Simulation summary

Crystal, Space group, Theory, Remark, Net moment [μB/atom], observed
Ho2CTe, P63/mmc, r2SCAN+rVV10, 4f moments left out, 0.00, -
2H-tin(IV) sulfide, -, r2SCAN+rVV10, -, 0.00, -
Cu₅FeO₈, P1̄, r2SCAN+U, the magnetic order is undecided, 0.21, -
MnPd₅, P6̄2m, DFT (r2SCAN), the magnetic order is undecided, 0.93, -
SbTaZr, Pnma, DFT (r2SCAN), -, 0.00, -
V₃O₇ (trivanadium heptoxide), C2/c, r2SCAN+U, the magnetic order is undecided, 0.10, -
Ni4B3, Pnma, DFT (r2SCAN), -, 0.00, -
AsCuGa₂Te₂, I4̄m2, DFT (r2SCAN), -, 0.00, -
As₂Ge₃Se₆, R3̄m, r2SCAN+rVV10, -, 0.00, -
LiBC (lithium borocarbide), P6₃/mmc, DFT (r2SCAN), -, 0.00, -
AgGa₂Tb, Pnma, DFT (r2SCAN), 4f moments left out, 0.00, -
BaCa₂P₂, P3̄m1, DFT (r2SCAN), -, 0.00, -
MnNi₄, I4/m, DFT (r2SCAN), -, 1.29, "Ni0.8Mn0.2 (alloy): saturation moment per atom = 0.43 μB (96 K, at elevated temperature, not extrapolated to 0 K, magnetization)"
CsCl-type RuSi, Pm-3m, DFT (r2SCAN), -, 0.00, -
MnGe (manganese monogermanide), P6₃/mmc, DFT (r2SCAN), -, 1.53, "MnGe (cubic B20 (FeSi type), P213): saturation moment per atom = 1 μB (ceramic, high-field magnetisation)"
chalcopyrite As₂BeGe, -, DFT (r2SCAN), -, 0.00, -
C₆Nb₅Ta, C2/m, DFT (r2SCAN), -, 0.00, -
Gd2S3-type yttria, -, DFT (r2SCAN), -, 0.00, -
CeSi, Pnma, DFT (r2SCAN), the magnetic order is undecided, 0.73, "saturation moment per atom = 0.875 μB (orthorhombic FeB-type, single crystal)"
ScRu2Si2, I4/mmm, DFT (r2SCAN), -, 0.00, -
Bi₂Li₈Te, I4/mmm, DFT (r2SCAN), -, 0.00, -
Cr3Al, R-3m, DFT (r2SCAN), -, 0.00, -
Pt₈V, I4/mmm, DFT (r2SCAN), the magnetic order is undecided, 0.02, -
CdSeO4, F-43m, DFT (r2SCAN), -, 0.00, -
C15 Laves phase CeRh₂, -, DFT (r2SCAN), -, 0.25, -
Al₄FeTb, Pmma, DFT (r2SCAN), 4f moments left out, 0.00, -
AuCaTl, Cmcm, DFT (r2SCAN), -, 0.00, -
Rb2NaAlO3, P-1, r2SCAN+rVV10, -, 0.00, -
Co2(TeO3)F2, Pnma, r2SCAN+U, -, 0.00, -
O₆Si₂Sn, C2/c, DFT (r2SCAN), -, 0.00, -
Mg₆O₈Ru, Fm3̄m, DFT (r2SCAN), -, 0.00, -
N₄SiTi₆, Cmcm, DFT (r2SCAN), -, 0.00, -